Calculated properties

With r²SCAN+rVV10, we obtain for AgAlSnS₄ (I4̄) a bulk modulus of 38 GPa.
Calculations on KAu₃Cd₄ (P4/mmm) with r²SCAN yield a bulk modulus of 56 GPa.
Calculations on Ni(BF₄)F (C2/c) with r²SCAN+U yield a bulk modulus of 38 GPa.
With r²SCAN, we obtain for NaPtGaO₄ (Imma) a bulk modulus of 157 GPa.
With r²SCAN, we obtain for SrTb2O4 (Pnma) a bulk modulus of 117 GPa.
With r²SCAN+rVV10, we obtain for monoclinic hafnium molybdate (C2/c) a bulk modulus of 111 GPa.
With PBEsol, we obtain for HfPtGe (Pnma) a bulk modulus of 194 GPa.
With r²SCAN+rVV10, we obtain for InAlN₂ (Pmc2₁) a bulk modulus of 175 GPa.
Calculations on CaY₂Ge₄O₁₂ (Cmme) with r²SCAN yield a bulk modulus of 124 GPa.
Calculations on As₂Se (P3̄m1) with r²SCAN+D4 yield a bulk modulus of 37 GPa.
Experimentally, ThSe (Fm-3m) has a bulk modulus of 125 GPa (high-pressure X-ray diffraction). Calculations on thorium monoselenide (P4/nmm) with r²SCAN yield a bulk modulus of 102 GPa.
Calculations on Y₂Tl₃ (P4/m) with r²SCAN yield a bulk modulus of 56 GPa.
Measurements on GeTe (R3m) find a bulk modulus of 36.7 GPa (resonant ultrasound spectroscopy at room temperature). Calculations on germanium telluride (Pnma) with r²SCAN+D4 yield a bulk modulus of 23 GPa.
With r²SCAN, we obtain for Ti3Ni2Zn3 (R-3m) a bulk modulus of 143 GPa.
Calculations on Zr2CuSb3 (P-4m2) with r²SCAN+rVV10 yield a bulk modulus of 101 GPa.
With r²SCAN+rVV10, we obtain for Y₇Pt₂Se₂ (Imm2) a bulk modulus of 72 GPa.
With r²SCAN, we obtain for PtAs (P3̄m1) a bulk modulus of 132 GPa.
With r²SCAN, we obtain for CuAlSiSe4 (I-4) a bulk modulus of 46 GPa.
Calculations on CaHfN2 (R-3m) with r²SCAN+rVV10 yield a bulk modulus of 185 GPa.
Calculations on MnP-type palladium monogermanide (Pnma) with r²SCAN+rVV10 yield a bulk modulus of 144 GPa.
Calculations on V₂₅O₃₂ (P1) with r²SCAN+U yield a bulk modulus of 178 GPa.
Calculations on aluminum antimonate (Cmmm) with r²SCAN yield a bulk modulus of 226 GPa.
With r²SCAN+rVV10, we obtain for BaZr(AsO₄)₂ (C2/m) a bulk modulus of 53 GPa.
With r²SCAN, we obtain for HoCd₂ (P6/mmm) a bulk modulus of 64 GPa.